Calculated properties

CuAlTeS (space group #24)
functional: HSE06
total magnetic moment per atom: 0.0 μ_B/atom

Mg8Hg7TcTe16 (space group R3m)
functional: HSE06
theoretical bandgap energy: 0.9 eV

CuSO4 (space group #2)
functional: r2SCAN+U+rVV10
volume per atom: 12 Å^3/atom
experiment: CuSO4 (Pnma): volume 11.27 Å³/atom (100 K, diffraction)

LaRu2SnN (space group Cmcm), (112) surface
functional: r²SCAN
surface formation energy: 1.2 J/m^2

In5Al7N7 (space group Cm), (100) surface
functional: r²SCAN
remark: on the first side of (100), next to In
energy barrier for dissociating gaseous H2 on the surface (r²SCAN): 1.5 eV
r2SCAN dissociative adsorption energy of H2 (adjacent fragments): 1.26 eV
r2SCAN TS energy for H2 dissociation relative to the gas-phase molecule and clean surface: 1.50 eV

TbMoSi (space group Pmmn)
functional: r²SCAN
volume per atom: 19 Å^3/atom

B2 NiSi
functional: r²SCAN
crystal density: 6.57 g cm⁻³
E_coh: 4.90 eV per atom
total DOS at the Fermi energy: 0.212 per eV per atom
experiment: NiSi (orthorhombic, Pnma): density 5.92 g/cm³ (theoretical density)

NdMnTi2O6(201) slab (space group #137)
functional: r²SCAN
surface formation energy: 1.4 J/m^2

Mn2NiSn (space group F-43m)
functional: r²SCAN
volume per atom: 15 Å^3/atom

MnGa2 (space group #2)
functional: r²SCAN
maximum on-site magnetic moment: 3.47 Bohr magnetons
magnetic polarization J: 0.00 T
absolute DOS spin polarization at E_F: 0.00 %
energy of the lowest non-ferromagnetic order relative to the ferromagnetic state: -178 meV per magnetic atom

Cs6Ag3BiTa2Te12 (space group #15)
functional: r2SCAN+rVV10
bulk modulus B_0: 15 GPa

TlScSiSeS3 (space group P21)
functional: r²SCAN
crystal density: 4.47 g cm⁻³
energy above the lowest-energy combination of other phases: 23 meV per atom
E_coh: 4.36 eV per atom

BaSr3Te2Se2(001) slab (space group #129)
functional: the study of adsorption in HSE06 (starting from r2SCAN+rVV10's structures)
sulfur adsorption energy calculated with the HSE06 hybrid functional: 0.48 eV

Mg2Cd2OF6 (space group #227)
functional: derived from HSE06, and from the study of self-trapping (r2SCAN+rVV10, with the carrier's self-interaction removed), with any spin-orbit correction
theoretical band gap (including any spin-orbit correction) minus the self-trapped hole level depth: 2.50 eV

FeNi2Zn (space group #139)
functional: r²SCAN
maximum on-site magnetic moment: 3.11 Bohr magnetons
magnetic polarization J: 1.05 T
absolute DOS spin polarization at E_F: 5 %
energy of the lowest non-ferromagnetic order relative to the ferromagnetic state: 70 meV per magnetic atom

BaMgSb (space group #139)
functional: HSE06
theoretical bandgap energy: 0.0 eV

Ga2GeTe (space group #122)
functional: HSE06+D3
theoretical E_g^dir: 1.27 eV
theoretical electronic band gap E_g with SOC included: 1.09 eV
crystal density: 5.51 g cm⁻³
energy above the lowest-energy combination of other phases: -8 meV per atom

MnTe (space group #129)
functional: r2SCAN+rVV10
total magnetic moment per atom: 0.0 μ_B/atom

AuRhS2 (space group #166), elements: metals
functional: r2SCAN+rVV10
energy cost of the most favourable interchange of two atoms of different species: 4.08 eV

Ti3TaO3N(001) slab (space group #38)
functional: r²SCAN
surface formation energy: 2.1 J/m^2

Ba3AgSbO6 (space group R-3c)
functional: r²SCAN
crystal density: 6.60 g cm⁻³
energy above the lowest-energy combination of other phases: -23 meV per atom
E_coh: 4.86 eV per atom

InSbSe3 (space group P321), (0001) surface
functional: r2SCAN+rVV10
surface formation energy: 0.1 J/m^2

Ca5CuO6(10-1) slab (space group #12)
functional: r2SCAN+U+rVV10
surface formation energy: 0.9 J/m^2

Sr3Bi4O13 (space group #160)
functional: vdW-DF-cx
remark: the magnetic order is undecided
total magnetic moment per atom: 0.0 μ_B/atom